## Ag2ZnSiO4 [Pc]
HSE06 results
atomic volume: 13 A^3/atom
measured: volume 12.98 Å³/atom (diffraction)

## Cs6SeI4 [R-3c]
r2SCAN+rVV10 results
atomic volume: 53 A^3/atom

## Bi2SeS2 [Pnma]
rev-vdW-DF2 results
mass density: 6.73 g/cm3

## RuIn8Cd7Cs8F48 [Cm]
r²SCAN results
remark: the magnetic order is undecided
maximum on-site magnetic moment: 2.73 Bohr magnetons
magnetization: 0.04 T
ferromagnetic stabilization energy relative to the lowest competing magnetic order: 0.0 meV per magnetic atom

## Sc2RuAg [Fm-3m], (110) surface
r2SCAN+rVV10 results
surface energy γ: 1.7 J/m2

## Pd13Al2 intermetallic [C2/m], (001) slab
GGA-PBEsol results
surface energy γ: 1.5 J/m2

## wolframite-type NbScO4
r2SCAN, harmonic results
softest optical mode frequency at the Γ point (r2SCAN, negative for an unstable mode): 140 cm^-1
highest optical phonon frequency at the Gamma point calculated with r2SCAN without LO/TO splitting: 821 cm^-1
r2SCAN minimum phonon frequency ω_min over cell-doubling modes (< 0 if imaginary): 60 cm^-1
r²SCAN minimum phonon frequency (negative if imaginary, otherwise set to 0): 0 cm^-1
maximum phonon frequency (r2SCAN): 850 cm^-1
average phonon frequency (r2SCAN): 380 cm^-1

## copper tungsten oxide Cu2WO4 [P-1], element: W
r²SCAN results
average screening contribution to the W 4f7/2 shift: 0.78 eV

## NaLa(CO3)2 [Pmc21]
an estimate of Ce³⁺'s light (PBEsol ΔSCF and a learned potential's force constants) results
estimated Ce³⁺ Stokes shift: 0.32 eV
est. emission FWHM per band (Ce³⁺ doublet, 300 K): 238 meV

## epsilon-Bi2O3 [Pccn], Zn_i center
r2SCAN, against HSE06's band edges results
donor energy level below the bottom of the conduction band: 0.76 eV
ionisation energy of the defect's deepest level with respect to the closer band edge: 0.76 eV

## zirconium tungsten oxide Zr15WO32 [I-42m], (001) slab
r²SCAN results
remark: may be polar
surface energy γ: 1.4 J/m2

## yttrium zirconium nitride YZrN2 [R-3m]
PBEsol, for its lowest face results
surface energy γ: 1.37 J/m2
work function: 2.03 eV